Benchmark for C30H12O4 (P-1)

### Volume
| source | value | notes |
|---|---|---|
| lab | 9.64 Å³/atom | 100 K, diffraction |
| lab | 9.88 Å³/atom | 298 K, diffraction |
| rVV10 | 9.504 Å³/atom | calculated |
| r²SCAN+D3(BJ) | 9.456 Å³/atom | calculated |
| r²SCAN+rVV10 | 9.354 Å³/atom | calculated |
| HSE06+D3 | 9.754 Å³/atom | calculated |